BaZnC2N4(120) [Pbca] | r2SCAN+rVV10 | surface energy 0.75 J/m2
Sn7PbBa8O16 [P1] | r2SCANh | volume 19.8 Å³/atom
Er2Pd3Al9 [Cmcm] | DFT-r2SCAN (remark: 4f moments left out) | magnetic moment 0.00 μB/atom
Bi8V7MoO32 [C2] | DFT-r2SCAN | largest atomic moment 0.39 μB | magnetisation 0.00 T | lead of parallel spins over the best other order -11 meV per magnetic atom
La4P2I3(0001) [P-3m1] | r2SCAN+D4 | work function 4.40 eV
zircon-type ScVO4 [I41/amd] | r2SCAN+rVV10 | computed band gap 3.01 eV [measured: optical gap = 3.49 eV (77 K, lowest band of the luminescence excitation spectrum)]
In2Ag2Ba [Pnma] | DFT-r2SCAN | bulk modulus 48 GPa
Cs2PtI6O18(10-11) [R-3] | DFT-r2SCAN | adsorption energy of H2O on a metal or metalloid ion -0.64 eV | adsorption energy of CO on a metal or metalloid ion -0.17 eV | adsorption energy of CO on a metal or metalloid ion less that of H2O 0.48 eV